Simulation summary

## TaMoS3Se (P3m1)
DFT (LDA) results
DOS within ~0.2 eV of E_F: 0.414 states/eV per atom

## tetragonal BiOCl (P4/nmm), -2% uniaxial strain along [001]
DFT (LDA) results
average volume per atom: 17.5 Å3/atom
lab value: unstrained BiOCl (P4/nmm): volume 18.52 Å³/atom (diffraction)

## MoN (P63/mmc), (0001) in-plane biaxial strain of +2%, no out-of-plane cell relaxation
DFT (PBEsol) results
average distance from each atom to its closest neighbor: 2.169 Å
shortest Mo nearest-neighbour distance: 2.154 Å
maximum distance from Mo to its first-shell neighbors: 2.214 Å

## K4AgAuBi2 (C2/m), -1% biaxial strain in the (100) plane
LAK results
CBM effective mass: 0.24 m_e